Relaxed structures from a DFT study of Re on Mg's site in MgAl2O4 (Fd-3m)

They can include metastable forms and reference structures, such as a clean host or a free molecule. Learned potentials proposed many of the starting structures, and made any amorphous part.

A periodic cell (Al24Mg11O48Re, charge -2, net moment 3 μB), relaxed in DD-RSH-CAM with forces of up to 0.12 eV/Å left:
84
Lattice="-8.0847 -4.0424 4.0424 -4.0424 4.0424 8.0847 -4.0424 8.0847 -4.0424" pbc="T T T"
Al -4.064 6.013 -1.993
O -6.002 6.105 -1.862
O -9.951 3.879 -0.183
O -4.181 6.123 -0.08
O -6.007 7.91 -0.066
Al -8.129 4.037 -0.011
Al -6.106 6.026 0.02
O -3.969 1.875 0.134
Al -2.017 1.883 0.128
O -6.212 4.13 0.118
O -8.005 5.932 0.121
Re -11.777 5.186 0.859
Mg -7.058 1.036 0.97
Mg -7.121 9.11 0.983
O -10.238 1.891 1.935
O -7.985 4.152 1.909
O -6.207 5.937 1.912
Al -10.06 -0.022 2.045
O -8.217 -0.021 2.042
O -4.11 0.041 1.965
Al -6.092 4.046 2.022
Al -8.12 6.063 2.026
Al -2.188 -0.082 2.086
O -2.346 1.801 2.055
Al -4.142 1.972 2.055
O -5.992 2.163 2.142
O -4.193 3.927 2.098
Al -10.063 8.148 2.054
O -12.349 3.816 2.229
O -9.937 6.248 2.18
O -8.161 7.995 2.18
Mg -9.123 3.055 3.01
Mg -5.075 7.072 3.018
Mg -5.31 -1.121 3.132
O -7.33 -1.556 3.57
O -4.188 2.186 3.941
O -5.951 3.979 3.918
O -9.889 -0.178 3.968
Al -7.972 0.075 4.026
Al -4.003 4.037 3.984
Al -10.12 6.067 4.015
O -8.182 6.174 3.97
O -9.977 7.991 3.969
Al -6.038 2.114 4.114
Al -12.162 4.017 4.065
O -10.245 4.15 4.146
Al -8.072 8.071 4.064
O -6.041 0.316 4.244
O -7.949 1.971 4.151
O -12.025 5.926 4.167
O -6.177 8.179 4.177
O -7.974 9.95 4.194
Mg -11.091 0.954 5.035
Mg -11.164 9.11 5.023
Mg -7.043 5.069 5.098
O -3.869 4.153 5.847
O -7.905 0.206 5.945
O -12.028 4.136 5.942
O -10.23 5.934 5.941
O -6.144 2.04 6.02
Al -10.114 4.037 6.034
Al -12.136 6.051 6.046
O -7.943 8.152 5.999
O -9.992 2.139 6.111
Al -8.042 2.068 6.056
O -14.037 6.136 6.148
O -12.221 7.929 6.136
O -8.226 3.954 6.164
O -5.846 6.138 6.234
Mg -9.013 -1.134 6.884
Mg -9.119 7.051 7.083
Mg -4.961 3.203 7.198
O -8.232 2.113 7.908
O -10.032 3.915 7.923
O -12.241 6.154 7.946
O -10.195 0.039 8.048
Al -10.081 1.942 7.978
O -11.993 1.902 8.128
Al -8.183 3.997 8.121
Al -14.16 6.075 8.085
O -6.388 3.996 8.292
O -10.09 1.814 9.778
Al -10.075 -0.039 10.036
Al -12.018 2.03 10.026

A periodic cell (Al24Mg11O48Re, charge -3, net moment 2 μB), relaxed in DD-RSH-CAM with forces of up to 0.39 eV/Å left:
84
Lattice="-8.0847 -4.0424 4.0424 -4.0424 4.0424 8.0847 -4.0424 8.0847 -4.0424" pbc="T T T"
Al -4.044 6.078 -2.026
Al -6.096 8.048 -1.995
O -5.972 6.13 -1.909
O -9.936 3.86 -0.18
O -4.161 6.138 -0.093
O -5.984 7.936 -0.084
Al -2.045 1.938 -0.004
Al -8.077 4.017 -0.027
Al -6.061 6.036 -0.021
O -3.944 1.897 0.127
O -6.124 4.152 0.057
O -7.925 5.906 0.104
Re -11.117 5.856 1.005
Mg -7.129 9.092 0.994
Mg -7.085 1.026 1.092
O -7.814 4.063 1.841
O -10.207 1.896 1.915
O -2.183 1.859 1.911
O -6.158 5.943 1.894
Al -10.092 -0.02 2.03
O -4.012 0.093 1.994
Al -4.044 1.992 2.038
Al -5.993 4.045 1.954
Al -8.059 5.989 2.022
O -5.902 2.198 2.089
O -4.103 3.953 2.087
O -8.241 7.908 2.112
O -8.182 -0.182 2.178
O -12.302 3.86 2.186
O -9.735 5.472 2.388
Mg -9.198 3.265 2.925
Mg -5.072 7.055 3.054
Mg -5.231 -1.073 3.204
O -8.457 -2.63 3.665
O -9.945 -0.182 3.941
O -4.115 2.19 3.888
O -5.894 4.013 3.877
O -10.01 7.908 3.881
Al -6.065 2.202 4.049
Al -12.149 4.017 4.046
Al -3.944 4.034 3.966
O -8.126 6.202 3.996
Al -8.098 8.069 4.025
Al -7.986 0.064 4.136
O -6.104 0.457 4.073
O -7.999 2.097 4.124
Al -10.101 5.989 4.064
O -7.98 9.98 4.142
O -12.018 5.906 4.197
O -6.174 8.215 4.152
O -10.282 4.063 4.309
Mg -11.031 1.026 5.038
Mg -7.073 5.021 5.049
Mg -11.129 9.092 4.993
O -3.852 4.056 5.783
O -7.97 8.215 5.948
Al -6.16 0.07 5.963
O -8.049 0.457 6.019
O -6.146 2.092 5.977
O -12.066 4.152 5.999
O -10.229 5.943 5.965
Al -14.118 8.048 6.027
Al -8.074 2.202 6.057
Al -10.168 4.045 6.13
Al -12.144 6.036 6.062
O -6.02 6.199 6.102
O -12.207 7.936 6.138
O -10.033 2.198 6.22
O -8.246 4.013 6.229
O -14.031 6.13 6.151
Mg -8.918 -1.073 6.892
Mg -9.069 7.055 7.051
Mg -4.944 3.27 7.178
O -8.235 2.19 8.007
O -10.035 3.953 8.019
O -12.215 6.138 7.961
O -10.129 0.093 8.11
Al -10.085 1.992 8.078
Al -14.148 6.078 8.078
O -11.996 1.897 8.179
Al -8.156 4.034 8.179
O -6.339 4.056 8.27
O -10.211 1.859 9.94
Al -12.127 1.938 10.077

A periodic cell (Al24Mg11O48Re, charge +1, net moment 2 μB), relaxed in DD-RSH-CAM with forces of up to 0.13 eV/Å left:
84
Lattice="-8.0847 -4.0424 4.0424 -4.0424 4.0424 8.0847 -4.0424 8.0847 -4.0424" pbc="T T T"
Al -4.054 6.03 -2.035
O -5.95 6.175 -1.919
O -9.881 3.938 -0.093
O -4.149 6.2 -0.144
O -5.949 7.976 -0.12
Al -2.1 2.021 -0.004
Al -8.003 4.037 -0.001
Al -6.049 6.07 -0.011
O -3.961 1.902 0.112
O -6.14 4.16 0.112
O -7.94 5.95 0.112
Mg -7.066 0.999 1.023
Re -11.111 5.056 0.993
Mg -7.063 9.105 1.013
O -3.957 0.11 1.903
O -10.223 1.921 1.898
O -2.166 1.906 1.903
O -7.934 4.156 1.908
O -6.14 5.953 1.902
Al -2.09 -0.002 2.013
Al -4.059 2.021 2.028
Al -6.042 4.039 2.029
Al -8.007 6.066 2.019
O -5.951 2.132 2.145
O -4.153 3.926 2.14
O -12.333 3.951 2.103
O -9.89 6.159 2.114
O -8.183 7.976 2.134
O -8.202 -0.13 2.151
Mg -5.044 -1.016 3.037
Mg -9.08 3.037 3.025
Mg -5.035 7.075 3.035
O -8.307 -1.92 3.946
O -10.01 -0.108 3.921
O -4.16 2.131 3.936
O -5.942 3.926 3.938
O -8.185 6.179 3.925
O -9.985 7.957 3.906
Al -8.107 0.038 4.044
Al -6.064 2.024 4.043
Al -4.043 4.032 4.044
Al -8.072 8.081 4.031
Al -12.139 4.051 4.068
O -10.229 4.162 4.132
O -12.002 5.951 4.135
Al -10.085 6.061 4.071
O -6.191 0.093 4.161
O -7.973 1.91 4.159
O -6.165 8.193 4.157
O -7.954 10.007 4.151
Mg -11.133 1.017 5.045
Mg -11.113 9.09 5.035
Mg -7.077 5.043 5.053
O -7.965 0.095 5.944
O -6.183 1.908 5.948
O -12.012 4.162 5.946
O -10.215 5.943 5.944
O -7.972 8.195 5.935
O -3.915 4.156 5.973
Al -6.047 0.036 6.058
Al -8.094 2.02 6.065
Al -10.108 4.032 6.06
Al -12.113 6.067 6.063
Al -6.069 8.081 6.065
O -10 2.129 6.17
O -8.212 3.922 6.171
O -14.022 6.192 6.19
O -5.961 6.178 6.174
O -12.223 7.967 6.172
Mg -9.113 -1.012 7.064
Mg -5.068 3.032 7.073
Mg -9.094 7.07 7.061
O -8.21 2.126 7.966
O -10.005 3.916 7.968
O -12.22 6.169 7.969
Al -10.11 2.018 8.079
Al -8.107 4.033 8.077
Al -14.12 6.024 8.084
O -10.22 0.112 8.198
O -12.012 1.898 8.199
O -6.21 4.152 8.19
O -10.232 1.898 10.014
Al -10.084 0 10.07
Al -12.146 2.016 10.071

A periodic cell (Al24Mg11O48Re, charge +1, net moment 4 μB), relaxed in DD-RSH-CAM with forces of up to 0.13 eV/Å left:
84
Lattice="-8.0847 -4.0424 4.0424 -4.0424 4.0424 8.0847 -4.0424 8.0847 -4.0424" pbc="T T T"
Al -2.025 4.03 -2.011
Al -4.061 5.993 -2.045
O -5.971 6.145 -1.92
O -4.155 6.186 -0.149
O -5.94 7.969 -0.144
Al -2.094 2.04 0.015
O -9.897 3.836 -0.038
Al -8.007 4.011 0.007
Al -6.054 6.054 -0.022
O -3.958 1.907 0.122
O -6.146 4.149 0.114
O -7.948 5.937 0.104
Mg -7.057 0.996 1.036
Re -11.111 5.046 0.993
Mg -7.052 9.106 0.996
O -3.959 0.111 1.908
O -10.222 1.883 1.903
O -2.159 1.897 1.913
O -7.943 4.164 1.907
O -6.142 5.956 1.891
Al -2.093 -0.025 2.004
Al -4.056 2.025 2.035
O -12.321 3.846 2.039
Al -6.042 4.047 2.03
Al -8.013 6.082 2.001
O -9.91 6.258 2.046
O -5.949 2.146 2.148
O -4.149 3.934 2.145
O -8.165 7.99 2.127
O -8.198 -0.128 2.16
Mg -9.092 3.035 3.009
Mg -5.027 7.066 3.029
Mg -5.054 -1.008 3.053
O -10.023 -0.094 3.926
O -4.155 2.145 3.94
O -5.937 3.945 3.938
O -8.202 6.171 3.9
O -9.989 7.959 3.902
O -8.284 -1.825 4.019
Al -6.063 2.044 4.045
Al -4.038 4.041 4.048
Al -8.073 8.072 4.021
Al -8.11 0.071 4.057
Al -12.137 4.033 4.053
O -10.236 4.169 4.107
O -12.006 5.941 4.116
Al -10.095 6.07 4.054
O -7.954 9.967 4.144
O -6.187 0.139 4.155
O -7.977 1.938 4.159
O -6.161 8.162 4.161
Mg -11.131 9.077 5.033
Mg -11.134 1.026 5.05
Mg -7.076 5.056 5.054
O -12.011 4.152 5.93
O -10.222 5.943 5.93
O -7.975 8.164 5.931
O -7.968 0.14 5.955
Al -6.042 0.07 6.049
O -6.179 1.937 5.951
O -3.907 4.166 5.992
Al -14.129 8.07 6.035
Al -8.093 2.04 6.068
Al -10.109 4.037 6.057
Al -12.117 6.053 6.06
O -10.002 2.142 6.173
O -8.216 3.939 6.173
O -14.018 6.177 6.186
O -5.942 6.169 6.199
O -12.239 7.957 6.186
Mg -9.105 -1.002 7.052
Mg -5.053 3.034 7.092
Mg -9.102 7.059 7.065
O -8.211 2.138 7.971
O -10.004 3.922 7.972
O -12.203 6.14 7.963
Al -10.105 2.023 8.084
Al -8.108 4.043 8.082
Al -14.114 5.987 8.089
O -10.215 0.115 8.205
O -12.004 1.903 8.21
O -6.205 4.162 8.194
O -10.228 1.891 10.033
Al -12.134 2.027 10.085

A periodic cell (Al24Mg11O48Re, charge +2, net moment 3 μB), relaxed in DD-RSH-CAM with forces of up to 0.12 eV/Å left:
84
Lattice="-8.0847 -4.0424 4.0424 -4.0424 4.0424 8.0847 -4.0424 8.0847 -4.0424" pbc="T T T"
Al -4.033 5.954 -2.026
O -5.931 6.175 -1.919
O -5.907 7.974 -0.157
O -4.138 6.181 -0.135
Al -2.079 2.032 0.016
O -10.07 3.836 -0.03
Al -8.017 4.026 0.006
Al -6.044 6.057 -0.02
O -3.93 1.907 0.128
O -6.162 4.159 0.109
O -7.98 5.943 0.105
Mg -7.069 1.015 1.025
Re -11.114 5.048 1.007
Mg -7.066 9.091 0.99
O -3.933 0.122 1.908
O -10.212 1.857 1.91
O -2.103 1.891 1.904
O -7.989 4.181 1.89
O -6.157 5.957 1.881
Al -2.083 -0.016 2.009
Al -4.046 2.034 2.03
Al -6.04 4.048 2.021
Al -8.016 6.08 1.999
O -10.075 6.263 2.045
O -5.949 2.158 2.134
O -12.153 3.835 2.051
O -4.139 3.935 2.127
O -8.209 7.957 2.116
O -8.182 -0.131 2.153
Mg -5.058 -0.983 3.028
Mg -9.096 3.032 3.026
Mg -5.031 7.054 3.024
O -9.968 -0.131 3.94
O -4.146 2.152 3.927
O -5.936 3.959 3.919
O -8.24 6.157 3.882
O -10.006 7.957 3.913
O -8.106 -1.823 4.015
Al -8.074 0.103 4.047
Al -6.054 2.06 4.035
Al -4.036 4.048 4.026
Al -8.092 8.055 4.029
Al -12.116 4.026 4.105
O -10.232 4.181 4.132
O -12.017 5.943 4.141
Al -10.122 6.08 4.107
O -6.172 0.161 4.153
O -7.966 1.955 4.156
O -6.175 8.136 4.158
O -7.968 9.941 4.153
Mg -11.097 1.015 5.052
Mg -7.069 5.065 5.052
Mg -11.132 9.091 5.056
O -7.968 0.161 5.949
O -6.176 1.954 5.945
O -7.963 8.136 5.946
O -12.012 4.159 5.96
O -3.909 4.172 5.974
O -10.24 5.957 5.965
Al -6.067 0.103 6.054
Al -8.086 2.06 6.068
Al -10.101 4.048 6.081
Al -12.141 6.057 6.078
O -9.988 2.158 6.173
O -8.203 3.959 6.185
O -14.041 6.175 6.191
O -5.9 6.154 6.221
O -12.279 7.974 6.214
Mg -9.093 -0.983 7.064
Mg -5.044 3.024 7.077
Mg -9.097 7.054 7.091
O -8.195 2.152 7.976
O -9.994 3.935 7.983
O -12.257 6.18 7.984
Al -10.091 2.034 8.076
Al -8.095 4.049 8.086
Al -14.148 5.954 8.088
O -10.213 0.122 8.188
O -11.994 1.907 8.191
O -6.148 4.172 8.212
Al -10.112 -0.016 10.038
O -10.218 1.891 10.019
Al -12.105 2.032 10.042
Al -14.131 4.012 10.118

A periodic cell (Al24Mg11O48Re, charge +1, net moment 4 μB), relaxed in HSE06 with forces of up to 0.24 eV/Å left:
84
Lattice="-8.0847 -4.0424 4.0424 -4.0424 4.0424 8.0847 -4.0424 8.0847 -4.0424" pbc="T T T"
Al -2.025 4.027 -2.011
Al -4.059 5.99 -2.048
O -5.971 6.142 -1.926
O -4.148 6.185 -0.149
O -5.942 7.975 -0.141
Al -2.099 2.041 0.017
O -9.897 3.834 -0.036
Al -8.003 4.011 0.007
Al -6.053 6.058 -0.024
O -3.966 1.911 0.122
O -6.138 4.148 0.111
O -7.951 5.939 0.097
Mg -7.059 0.994 1.038
Re -11.113 5.043 0.981
Mg -7.052 9.105 0.996
O -3.967 0.108 1.912
O -10.216 1.883 1.906
O -2.161 1.898 1.918
O -7.943 4.16 1.909
O -6.138 5.961 1.891
Al -2.096 -0.027 2.004
Al -4.059 2.026 2.038
O -12.317 3.851 2.033
Al -6.042 4.049 2.031
Al -8.015 6.08 1.998
O -9.916 6.255 2.049
O -5.956 2.144 2.145
O -4.144 3.938 2.143
O -8.164 7.992 2.124
O -8.194 -0.127 2.161
Mg -9.096 3.04 3.004
Mg -5.026 7.063 3.028
Mg -5.057 -1.009 3.054
O -10.027 -0.09 3.93
O -4.154 2.14 3.946
O -5.94 3.952 3.943
O -8.198 6.166 3.902
O -9.99 7.962 3.905
O -8.285 -1.822 4.027
Al -6.065 2.048 4.047
Al -10.098 6.067 4.047
Al -8.072 8.069 4.022
Al -8.11 0.077 4.061
Al -12.134 4.036 4.052
Al -4.037 4.04 4.05
O -10.232 4.164 4.108
O -12.012 5.944 4.115
O -7.955 9.967 4.138
O -6.185 0.138 4.151
O -7.982 1.948 4.156
O -6.155 8.154 4.158
Mg -11.13 9.075 5.032
Mg -11.135 1.028 5.051
Mg -7.077 5.058 5.056
O -12.016 4.148 5.933
O -10.217 5.947 5.932
O -7.978 8.158 5.935
O -7.972 0.142 5.961
Al -6.043 0.071 6.048
O -6.173 1.945 5.958
O -3.911 4.161 5.992
Al -14.13 8.069 6.037
Al -8.091 2.042 6.07
Al -10.109 4.039 6.056
Al -12.116 6.054 6.056
O -10.005 2.14 6.17
O -8.212 3.945 6.171
O -14.021 6.172 6.183
O -5.943 6.163 6.199
O -12.235 7.961 6.183
Mg -9.103 -1.007 7.048
Mg -5.049 3.04 7.098
Mg -9.103 7.057 7.063
O -8.206 2.135 7.976
O -10.01 3.924 7.974
O -12.199 6.136 7.964
Al -10.103 2.022 8.084
Al -8.111 4.043 8.081
Al -14.113 5.982 8.089
O -10.209 0.11 8.2
O -12.006 1.907 8.208
O -6.206 4.16 8.191
O -10.224 1.892 10.037
Al -12.132 2.024 10.086
